Calculated properties

ZnH₂P₂O₇ (C2/c) was studied in r²SCAN, where its average volume per atom equals 10.1 Å^3/atom.
Within r2SCAN+U, AmCrBa₂O₆ (Fm3̄m) is found to have an average volume per atom of 14.1 Å^3/atom.
Within r²SCAN, AlAu₂Pd₈ (C2/m) is found to have an average volume per atom of 15.2 Å^3/atom.
AgCo5Se8 (Cm) was studied in r²SCAN, where its average volume per atom equals 18.2 Å^3/atom.
Within r2SCAN+rVV10, KBa4Sb3O (I4/mcm) is found to have an average volume per atom of 35.9 Å^3/atom.
SnCeBa₂S₆ (P2₁/c) was studied in r2SCAN+rVV10, where its average volume per atom equals 26.4 Å^3/atom.
GaBiTeO₆ (P3̄1c) was studied in r²SCAN, where its average volume per atom equals 12.8 Å^3/atom.
Within r2SCAN+U, VTaZrO₆ (P4₂nm) is found to have an average volume per atom of 11.7 Å^3/atom.
C₆H₁₀Br₂Cl₂CuN₈ (P2₁/c) was studied in r2SCAN+rVV10, where its average volume per atom equals 11.5 Å^3/atom. In the lab, it shows a volume of 11.96 Å³/atom (293 K, diffraction).
SrRuP₂O₈ (C2/m) was studied in r²SCAN, where its average volume per atom equals 12.8 Å^3/atom.
Within r²SCAN, Au₂La₄N (Cmce) is found to have an average volume per atom of 27.6 Å^3/atom.
Within r²SCAN, Cu5Zn4 (I4/mmm) is found to have an average volume per atom of 12.4 Å^3/atom.
Within r²SCAN, Ti2Mo (I4/mmm) is found to have an average volume per atom of 16.5 Å^3/atom.
Ni₂H (P3̄m1) was studied in r²SCAN, where its average volume per atom equals 7.7 Å^3/atom.
Within r2SCAN+U, Li4CrNbW2O12 (P1) is found to have an average volume per atom of 10.1 Å^3/atom.
Within r²SCAN, ZnAg₃Ca₂ (Cm) is found to have an average volume per atom of 22.4 Å^3/atom.
ScB₄ (P4/mbm) was studied in r²SCAN, where its average volume per atom equals 9.4 Å^3/atom.
Ga₂Ta₃ (P4/mbm) was studied in r²SCAN, where its average volume per atom equals 16.4 Å^3/atom.
Li2YbNb2O7 (Imm2) was studied in r²SCAN, where its average volume per atom equals 11.7 Å^3/atom.
Within r²SCAN, Cd₂Ca₃O₅ (C2/m) is found to have an average volume per atom of 13.4 Å^3/atom.
PdHf₅Sb₃ (P6₃/mcm) was studied in r²SCAN, where its average volume per atom equals 20.5 Å^3/atom.
Within r²SCAN, ZrAg₂F₈ (P3̄m1) is found to have an average volume per atom of 15.1 Å^3/atom.
Ta₃PuCs₂O₁₂ (R3̄m) was studied in r2SCAN+U, where its average volume per atom equals 16.4 Å^3/atom.
MnAc₆Si₂S₁₄ (P3) was studied in r2SCAN+rVV10, where its average volume per atom equals 25.1 Å^3/atom.